Experiment gives TeO2 (P41212) an optical gap of 3.5 eV. HSE06 hybrid DFT gives monoclinic tellurium dioxide [C2/c] a calculated widest DOS gap near the Fermi level E_F of 3.756 eV and a calculated highest occupied to lowest unoccupied eigenvalue gap of 3.756 eV.
GGA-PBEsol gives Cu substituting for Mg (site 1 of 3) in Mg3Sc2SiO8 [Cm] (1 in 6) (remark: doubtful) a calculated widest DOS gap near the Fermi level E_F of 1.865 eV.
HSE06 hybrid DFT gives Bi_Te in orthorhombic Zn₄Se₃Te [Amm2] (1 out of 4) (remark: doubtful) a calculated widest DOS gap near the Fermi level E_F of 0.454 eV.
In the lab, In0.25Ga0.75As (alloy, F-43m) shows a band gap of 1.18 eV (film, strained on GaAs, optical measurement). r2SCAN+rVV10 gives monoclinic InGa₃As₄ [Pm] a calculated widest DOS gap near the Fermi level E_F of 0.494 eV and a calculated highest occupied to lowest unoccupied eigenvalue gap of 0.494 eV.
r2SCAN meta-GGA predicts that a neutral In vacancy (next to 4 P) in In4GaP4As [I-4m2] (30-atom cell) (remark: doubtful: the moment doesn't fit the electron count, so bands are partly filled on this k-mesh) has a calculated widest DOS gap near the Fermi level E_F of 0.289 eV and a calculated highest occupied to lowest unoccupied eigenvalue gap of 0.000 eV.
Experimentally, GeO2 (rutile, P42/mnm) has a band gap of 4.6 eV. HSE06@PBE predicts that tetragonal germanium dioxide [I-42d] has a calculated widest DOS gap near the Fermi level E_F of 5.726 eV and a calculated highest occupied to lowest unoccupied eigenvalue gap of 5.726 eV.
HSE06 hybrid DFT predicts that Zr_Lu (site 2 of 3) in rhombohedral lutetium(III) telluride [R-3] (1 out of 12) has a calculated widest DOS gap near the Fermi level E_F of 0.836 eV and a calculated highest occupied to lowest unoccupied eigenvalue gap of 0.000 eV.
Experiment gives undoped MgTiO3 (geikielite, R-3) a band gap of 3.7 eV. GGA-PBEsol predicts that Br_O in LiNbO3-type magnesium titanate [R3c] (1 out of 24) has a calculated widest DOS gap near the Fermi level E_F of 3.124 eV and a calculated highest occupied to lowest unoccupied eigenvalue gap of 0.000 eV.
evGW@r2SCAN predicts that Mg_Ca in orthorhombic BaCaGe [Pnma] (1 out of 8) has a calculated widest DOS gap near the Fermi level E_F of 0.563 eV and a calculated highest occupied to lowest unoccupied eigenvalue gap of 0.563 eV.
In experiments on Sr4Ti3O10 (I4/mmm), the band gap is 3.39 eV (film, 49.3 nm, in the basal plane, ellipsometry and reflectivity). GAM gives tetragonal Sr₄Ti₃O₁₀ [I4/mmm] a calculated widest DOS gap near the Fermi level E_F of 1.817 eV and a calculated highest occupied to lowest unoccupied eigenvalue gap of 1.817 eV.
HSE06 hybrid DFT gives Hf_Ti in monoclinic ZrTiSi₂O₈ [Cm] (1 out of 4) a calculated widest DOS gap near the Fermi level E_F of 4.761 eV and a calculated highest occupied to lowest unoccupied eigenvalue gap of 4.761 eV.
r2SCAN meta-GGA gives Se_I in rhombohedral FrICl₂ [R-3m] (1 out of 8) a calculated widest DOS gap near the Fermi level E_F of 1.781 eV and a calculated highest occupied to lowest unoccupied eigenvalue gap of 0.000 eV.